Formula  Space group  Theory  Result  lab value
Zn3BeO4  I-42m  r²SCAN  energy separation to the next conduction band at the CBM 4.00 eV; minimum energy spacing between the highest and second-highest valence bands near the band edge 0.00 eV; hole effective mass in the lightest direction 1.61 m0; effective hole mass mh* along the direction of largest mass 1.74 m0; absolute VBM offset between spin channels 0.00 eV; splitting between the top two valence bands at the VBM 0.00 eV  -
Lu3Ni2Ga4  P-6  r²SCAN  bulk modulus K 103 GPa  -
ScCu4Zn8  I4/mmm  r²SCAN  total magnetic moment per atom 0.00 Bohr magnetons per atom  -
Mn3GaC  Pm-3m  r²SCAN  total magnetic moment per atom 0.00 Bohr magnetons per atom  saturation moment per atom = 0.6622 μB (powder, in a saturating field, 4.2 K, high-field magnetisation)
BaPo  Fm-3m  the study of doping limits (r2SCAN, against HSE06's band edges)  CBM energy minus n-type Fermi-level pinning energy -1.28 eV; p-type Fermi-level pinning energy above the valence-band maximum -0.33 eV  -
LiRhSn4  I4/mcm  r²SCAN  shear modulus G 48 GPa; elastic modulus (E) 118 GPa  -
BaLaCuSe3  Pnma  r2SCAN+rVV10  enthalpy of formation -1.88 eV atom⁻¹  -
Ni16HfSi15O48  P1  r2SCAN+U  bulk modulus K 115 GPa  -